AgCo3Al4 [P4/mmm] | r²SCAN+rVV10 | volume per atom: 12.4 A^3/atom
gadolinium cuprate [I4/mmm, #139] | MACE-MPA-0 (machine-learned potential) | volume per atom: 13.0 A^3/atom; vs experiment: volume = 12.85 Å³/atom (diffraction)
Ru2NiSi2 [I4mm] | DFT (r2SCAN) (remark: doubtful: the average over energy may be far from the value at the Fermi level itself, and can even change the other way) | density of electronic states g(E) within roughly 0.2 eV on either side of the Fermi level: 0.741 states/eV per atom
Sc2CoRh3Sn2 [Fmmm], +1.5% uniaxial strain along [100] | DFT-PBEsol | density of electronic states g(E) within roughly 0.2 eV on either side of the Fermi level: 0.569 states/eV per atom | E_strained − E_unstrained: 0.966 meV per atom | σ (uniaxial, tension positive): 1.616 GPa